Calculated properties

| Formula | Symmetry | Case | experimental value | Functional | Remark | ω_max(Γ) [cm-1] |
|---|---|---|---|---|---|---|
| ordered In0.5Al0.5P | P-4m2 | (001) biaxial strain, ε = -0.8% | - | DFT (PBE) | without LO-TO splitting | 406 |
| rock-salt TiC | - | - | - | AM05 | without LO-TO splitting | 545 |
| Sn3Se2Te | Immm | - | - | WC | without LO-TO splitting | 129 |
| ordered Cd0.5Zn0.5Te | P3m1 | P = 1.5 GPa | - | bond-order (force field) | without LO-TO splitting | 234 |
| strontium magnesium chloride (SrMgCl4) | Cmc21 | - | - | SevenNet-0 (machine-learned potential) | without LO-TO splitting | 293 |
| WMo2 intermetallic | P-3m1 | (0001) biaxial strain, ε = +1.2% | - | EAM (force field) | without LO-TO splitting | 246 |
| CdBe4S5 | R3m | - | - | PET-OMAD-S (machine-learned potential) | without LO-TO splitting | 640 |
| alpha-Zr | - | (10-10) biaxial strain, ε = +2% | - | DFT (PBE) | without LO-TO splitting | 132 |
| Zn2SeTe | P-4m2 | - | - | DFT (PBEsol) | without LO-TO splitting | 197 |
| TiNb5CN5 | P4mm | - | - | PET-OMat-S (machine-learned potential) | without LO-TO splitting | 645 |
| gallium telluride (GaTe) | R3m | with the lattice vectors of GaSe | unstrained GaTe (monoclinic layered, C2/m): highest zone-centre phonon 283 cm⁻¹ (single crystal, 300 K, micro-Raman) | PBE+D3(BJ) | without LO-TO splitting | 323 |
| rubidium copper vanadium nitride (RbCuVN2) | P-4m2 | - | - | MACE-MPA-0 (machine-learned potential) | without LO-TO splitting | 480 |
| strontium ruthenium bismuth oxide (Sr2RuBiO6) | P4/mmm | - | - | SevenNet-l3i5 (machine-learned potential) | without LO-TO splitting | 670 |
| Zn2PCl | P3m1 | - | - | PBEsol+D3(BJ) | without LO-TO splitting | 381 |
| Ge3Sn | P-3m1 | -0.8% biaxial strain in the (0001) plane | - | GFN1-xTB (tight binding) | without LO-TO splitting | 236 |
| cadmium telluride (CdTe) | - | uniaxial [001] strain of +1.2% | unstrained CdTe (F-43m): highest zone-centre phonon 141 cm⁻¹ (Raman scattering) | Stillinger-Weber (force field) | without LO-TO splitting | 169 |
| zircon-type HfSiO4 | - | - | highest zone-centre phonon 1018 cm⁻¹ (Raman spectroscopy) | DFT (PBE) | without LO-TO splitting | 979 |
| strontium nitride (Sr2N) | R-3m | +2.4% [0001] uniaxial strain, lateral dimensions fixed | - | WC | without LO-TO splitting | 370 |
| AlB5N3P3 | Amm2 | - | - | GFN1-xTB (tight binding) | doubtful: it relaxed to a cell whose proportions differ from the given one's by over 8%; without LO-TO splitting | 1170 |
| ordered Mg0.5Zn0.5Se0.5Te0.5 | Pmm2 | (001) biaxial strain, ε = +1% | - | PBEsol+U | without LO-TO splitting | 280 |
| In3SbP2 | I-4m2 | -1% biaxial strain in the (110) plane | In3SbP2 (alloy, F-43m): highest zone-centre phonon 295 cm⁻¹ (film, room-temperature Raman scattering) | PET-OMat-S (machine-learned potential) | without LO-TO splitting | 285 |
| ordered Sn0.5Ge0.25Si0.25 | P3m1 | (0001) biaxial strain, ε = +1.5% | - | PET-OMAD-S (machine-learned potential) | without LO-TO splitting | 317 |
| ordered AlAs0.5Sb0.5 | R3m | strained +1.5% in shear between [1-100] and [0001] | - | PET-OMat-S+D3(BJ) (machine-learned potential) | without LO-TO splitting | 365 |
| cadmium mercury zinc selenide (Cd2HgZn3Se6) | P3m1 | - | - | MACE-MPA-0+D3(BJ) (machine-learned potential) | without LO-TO splitting | 224 |